{"formula": "tetragonal hafnium oxide", "xc": "DFT (r2SCAN)", "V/N [Å^3/atom]": 10.9, "observed": "HfO2 (P21/c): volume 11.53 Å³/atom (diffraction)"}
{"formula": "SnHgSeTe", "sg": "Pmm2", "case": "+4.5% uniaxial strain along [010]", "xc": "PBE+SOC", "remark": "doubtful", "energy difference ΔE with respect to the unstrained lattice [meV/atom]": 13.99}
{"formula": "Mg2Cd2Te3Se", "sg": "C2", "case": "-1.5% biaxial strain in the (001) plane", "xc": "PW91", "m_e* [m₀]": 0.14}
{"formula": "PbAl2B2O7", "sg": "R32", "xc": "SevenNet-l3i5 (machine-learned potential)", "elastic stiffness constant C44 [GPa]": 14.04, "Poisson's ratio (Voigt–Reuss–Hill average)": 0.360, "longitudinal sound velocity v_l (polycrystalline) [km/s]": 5.968, "transverse wave speed c_T in a polycrystalline solid [km/s]": 2.791, "Debye temperature (elastic) [K]": 383.6}